First-principles data

r2SCAN+D3(BJ) predicts that an ultrathin sheet of vanadium sulfide (VS$_2$) in No. 64 (2-layer) has an electron affinity of 5.84 eV.
PET-OMAD-S+D3(BJ) (machine-learned potential) gives cesium hydride (CsH) in No. 194 an energy of formation of -0.28 eV/atom. As measured, CsH (Fm-3m) has a formation enthalpy of -54.2 kJ/mol (at 298 K, from a table of recommended values).
HSE06 predicts that a Si-for-Ge substitution (next to 2 Ge, 5 Hf and 4 Mo) in hafnium molybdenum germanide (Hf$_5$Mo$_5$Ge$_6$) in No. 150 (1/12 substitution) has a density of states within about 0.4 eV of the Fermi level of 0.464 states/eV per atom.
r2SCAN+SOC predicts that intermetallic Ag$_3$Zn$_4$Al$_4$ in No. 2 (remark: doubtful: it includes the strain energy of another functional's geometry) has an energy of formation of 0.02 eV/atom.
r²SCAN gives MnPd4Ni4 in I4/mmm a density of states within about 0.4 eV of the Fermi level of 0.772 states/eV per atom, a spin polarisation near the Fermi level of -60.49 % and a largest spin moment on one atom of 3.881 μB.
PBEsol predicts that cadmium mercury zinc telluride (Cd$_3$Hg$_2$ZnTe$_6$) in No. 1 has a computed gap between filled and empty levels of 0.162 eV.
PBEsol gives the (10-10) surface of Pt2Ag in P-3m1 (11.9 Å film) a density of states within about 0.2 eV of the Fermi level of 1.037 states/eV per atom.
HSE06 gives the (0001) surface of lithium arsenide (Li$_3$As) in No. 194 (11.7 Å thick film) a computed band gap of 1.65 eV.
PBEsol gives the (001) surface of ScHfNi in Pnma (7.6 Å film) a surface energy of 1.87 J/m2.
PBEsol predicts that a neutral vacancy on the Al sublattice (site 2 of 4) in InAl$_4$P$_4$As in No. 44 (cell size N$_{atoms}$ = 30) has a computed widest gap near the Fermi level of 0.911 eV and a computed gap between filled and empty levels of 0.000 eV.
r2SCAN+rVV10 predicts that a neutral vacancy on the Mg sublattice (site 1 of 2) in Mg$_2$Zn$_6$S$_7$Se in No. 8 (cell size N$_{atoms}$ = 32) (remark: doubtful: the moment doesn't fit the electron count, so bands are partly filled on this k-mesh) has a computed widest gap near the Fermi level of 2.314 eV and a computed gap between filled and empty levels of 0.000 eV.
r2SCAN-L gives the Cd$_5$ZnS$_2$Se$_4$ (10-10) surface in No. 157 (18.9 Å thick film) an electron affinity of 4.32 eV.
r²SCAN gives the intermetallic ScZrRh$_2$ (110) surface in No. 225 (6.8 Å thick film) a work function of 4.08 eV.
r²SCAN predicts that the intermetallic Hf$_2$In$_5$ (100) surface in No. 127 (10.2 Å thick film) has a surface energy of 1.24 J/m2.
HSE12s predicts that RuIr in P-6m2 has a density of states within about 0.4 eV of the Fermi level of 0.706 states/eV per atom.
r²SCAN predicts that a Cd-for-Zn substitution in intermetallic Ir$_3$Zn in No. 139 (1/8 substitution) has a substitution energy of 1.29 eV.
PET-OMAD-S (machine-learned potential) predicts that the (110) surface of Ca2MgAu in P4/mmm (5.1 Å film) has a surface energy of 0.54 J/m2.
PBEsol predicts that potassium lithium thallium antimonide (KLiTlSb) in No. 160 (remark: without LO-TO splitting) has a top optical phonon of 362 cm-1.
HSE06 gives neutral interstitial H in manganese(II) tungstate in Cmcm (pure-element reservoirs, 36-atom supercell) (remark: not the ground state) a defect formation energy of 1.27 eV.
optB88-vdW predicts that hafnium antimonide (HfSb$_2$) in No. 129 has a density of states within about 0.4 eV of the Fermi level of 0.347 states/eV per atom.
PBEsol gives intermetallic NiCu$_5$Al$_4$ in No. 156 a lattice constant a of 2.656 Å and a lattice constant c of 21.16 Å.
vdW-DF3-opt2 gives the (100) surface of silver copper antimonide (AgCuSb) in No. 129 (12.5 Å thick film) a work function of 4.84 eV.
rMS-RPBEl gives intermetallic Co$_5$Pt$_2$Pd in No. 160 a density of states within about 0.4 eV of the Fermi level of 0.927 states/eV per atom, a spin polarisation near the Fermi level of -64.06 % and a largest spin moment on one atom of 1.967 μB.
r²SCAN predicts that intermetallic CaMg$_2$Rh in No. 62 has a density of states within about 0.4 eV of the Fermi level of 0.481 states/eV per atom.